{"formula": "Zr₃Pt₂NiGe₃ (zirconium platinum nickel germanide)", "sg": "P3m1", "case": "(112̄0) in-plane biaxial strain of -0.5%", "xc": "r2SCAN", "hole conductivity effective mass (directional harmonic mean) [m0]": 0.491, "elastic strain energy [meV per atom]": 0.793, "mean in-plane stress σ_∥ (positive = tensile) [GPa]": -1.374}
{"formula": "defect chalcopyrite manganese gallium selenide", "case": "under uniaxial strain of +1% in the [001] direction", "xc": "TPSS", "volume [Å³ per atom]": 25.5, "experiment": "unstrained MnGa2Se4 (I-4): volume 24.76 Å³/atom (diffraction)"}
{"formula": "Ca₃Cd₂Ge₄ (calcium cadmium germanide)", "sg": "C2/m", "xc": "PBEsol", "enthalpy of formation [eV atom⁻¹]": -0.49}
{"formula": "intermetallic CrWFe₁₀", "sg": "Cm", "xc": "PET-OMat-S (machine-learned potential)", "lowest zone-center optical phonon frequency (negative if imaginary) [cm-1]": 84.88}
{"formula": "intermetallic SrScAg₂Ga₂", "sg": "P3̄m1", "case": "under uniaxial strain of +1.5% in the [0001] direction", "xc": "HSE06", "volume [Å³ per atom]": 22.8}
{"formula": "GdRhGa", "sg": "P-62m", "xc": "r2SCAN", "magnetic moment [Bohr magnetons per atom]": 2.40}
{"formula": "HfSnS₄ (hafnium tin sulfide)", "sg": "P2/m", "xc": "r2SCAN+rVV10", "average nearest-neighbor distance at the 6-coordinate Hf site [Å]": 2.557}
{"formula": "YRh₂P₂ (yttrium rhodium phosphide)", "sg": "P4/nmm", "xc": "PBEsol+DMFT", "long-time d-shell moment in the paramagnet (maximum over sites) [μ_B]": 0.092, "largest instantaneous d-shell magnetic moment [μ_B]": 1.210, "ratio of the quasiparticle effective mass to the band mass": 1.062}
{"formula": "CeRu₂BP", "sg": "Cmcm", "xc": "PBEsol", "density of electronic states g(E) within roughly 0.2 eV on either side of the Fermi level [states/eV per atom]": 1.055, "Voigt–Reuss–Hill shear modulus [GPa]": 69.86, "E_Hill [GPa]": 187.6, "isotropic Poisson ratio (VRH)": 0.343, "longitudinal acoustic velocity (polycrystalline average) [km s⁻¹]": 5.867, "polycrystalline shear wave velocity [km s⁻¹]": 2.870}
{"formula": "elpasolite Cs₂NaYbF₆", "xc": "SevenNet-0 (machine-learned potential)", "Voigt–Reuss–Hill shear modulus [GPa]": 15.02, "E_Hill [GPa]": 38.99, "elastic modulus C11 [GPa]": 54.58, "elastic modulus C12 [GPa]": 20.88, "elastic modulus C44 [GPa]": 13.92, "isotropic Poisson ratio (VRH)": 0.298}
{"formula": "Al₂GeSe", "sg": "I4̄2d", "case": "under 4 GPa", "xc": "BEEF-vdW", "volume [Å³ per atom]": 23.1}
{"formula": "Fe2Co5Ni", "sg": "I4/mmm", "xc": "LDA", "orbital moment of the most magnetic element [μ_B]": 0.050, "isotropic Poisson ratio (VRH)": 0.283, "longitudinal acoustic velocity (polycrystalline average) [km s⁻¹]": 6.287, "polycrystalline shear wave velocity [km s⁻¹]": 3.459, "θ_D from the mean sound velocity [K]": 530.2}
{"formula": "Ta4VMn5", "sg": "P4/mmm", "case": "+1% biaxial strain in the (001) plane", "xc": "PET-OMat-S (machine-learned potential)", "elastic strain energy [meV per atom]": 4.041, "mean in-plane stress σ_∥ (positive = tensile) [GPa]": 4.604}
{"formula": "PrRhNiSnSb", "sg": "P4/nmm", "xc": "PBEsol", "spin polarisation in the vicinity of the Fermi level [%]": 72.76, "largest local spin magnetic moment μ_spin [μ_B]": 1.990}
{"formula": "CsK₂MnSe₄ (cesium potassium manganese selenide)", "sg": "I4̄2m", "xc": "RS-DDH", "computed band gap [eV]": 1.63}
{"formula": "gamma-TeO2", "sg": "P212121", "case": "+6.75% shear strain between [010] and [100]", "xc": "PBEsol", "remark": "doubtful: two programs disagree under PBEsol", "hole conductivity effective mass (directional harmonic mean) [m0]": 2.697}
{"formula": "TiRh₃B (titanium rhodium boride)", "sg": "Pm3̄m", "xc": "PET-MAD-S 1.6 (machine-learned potential)", "Voigt–Reuss–Hill shear modulus [GPa]": 98.75, "E_Hill [GPa]": 257.3, "elastic modulus C11 [GPa]": 425.2, "elastic modulus C12 [GPa]": 113.7, "elastic modulus C44 [GPa]": 72.19, "isotropic Poisson ratio (VRH)": 0.303}
{"formula": "CsPF₄", "sg": "C2", "xc": "SCAN+rVV10", "remark": "doubtful", "hole conductivity effective mass (directional harmonic mean) [m0]": 5.333}
{"formula": "ordered In₀.₅Al₀.₅P₀.₅Sb₀.₅", "sg": "Pmc2₁", "xc": "PBEsol", "effective mass of electrons [m0]": 0.11}
{"formula": "CoNiCu", "sg": "I4mm", "xc": "r2SCAN", "volume [Å³ per atom]": 10.9}
{"formula": "WAlO₄ (tungsten aluminum oxide)", "sg": "Cmmm", "xc": "SCAN", "computed band gap [eV]": 0.00}
{"formula": "TiPdSi₂ (titanium palladium silicide)", "sg": "P4/mmm", "case": "(001) in-plane biaxial strain of -1%", "xc": "PBEsol", "density of electronic states g(E) within roughly 0.2 eV on either side of the Fermi level [states/eV per atom]": 0.466, "average Fermi velocity [10⁵ m/s]": 4.417, "elastic strain energy [meV per atom]": 1.930, "mean in-plane stress σ_∥ (positive = tensile) [GPa]": -2.406}
{"formula": "C₂N₄O₄S₃", "sg": "C2/c", "xc": "optB88-vdW", "hole conductivity effective mass (directional harmonic mean) [m0]": 5.439}
{"formula": "Ti₂Ta₂Cr₂C₃ (titanium tantalum chromium carbide)", "sg": "C2/m", "case": "constrained to the Ti₂Ta₂Nb₂C₃ lattice", "xc": "rSCAN", "computed band gap [eV]": 0.00}
{"formula": "chalcopyrite cadmium silicon arsenide", "sg": "I4̄2d", "case": "(100) in-plane biaxial strain of -0.75%", "xc": "PBEsol", "volume [Å³ per atom]": 23.6}
{"formula": "intermetallic NbRh₂", "sg": "Fd3̄m", "xc": "r2SCAN", "density of electronic states g(E) within roughly 0.2 eV on either side of the Fermi level [states/eV per atom]": 1.398, "Voigt–Reuss–Hill shear modulus [GPa]": 103.8, "E_Hill [GPa]": 274.1, "elastic modulus C11 [GPa]": 359.6, "elastic modulus C12 [GPa]": 201.9, "elastic modulus C44 [GPa]": 124.8}
{"formula": "BaRa₂In₃Si₃H₃", "sg": "R3", "xc": "LAK", "effective mass of electrons [m0]": 0.34}
{"formula": "Mn₂V₃AlS₈ (manganese vanadium aluminum sulfide)", "sg": "R3̄m", "case": "constrained to the Mn₂Cr₃AlS₈ lattice", "xc": "PBEsol", "magnetic moment [Bohr magnetons per atom]": 0.28}
{"formula": "C₂₈H₂₆Si₂", "sg": "P1̄", "xc": "HSE06+D3", "computed band gap [eV]": 1.63}
{"formula": "intermetallic CoNiPd₄", "sg": "Amm2", "case": "constrained to the IrNiPd₄ lattice", "xc": "PBEsol", "computed band gap [eV]": 0.00}
{"formula": "intermetallic Mn₃FeCo₂Ni₆", "sg": "Pmm2", "xc": "PBEsol", "longest center-to-vertex distance in the Co coordination polyhedron [Å]": 2.494}
{"formula": "ordered Hf₁.₅Zr₃Ti₁.₅FeSe₂", "sg": "P31m", "case": "under 3 GPa", "xc": "HSE12+SOC", "density of electronic states g(E) within roughly 0.4 eV on either side of the Fermi level [states/eV per atom]": 0.411}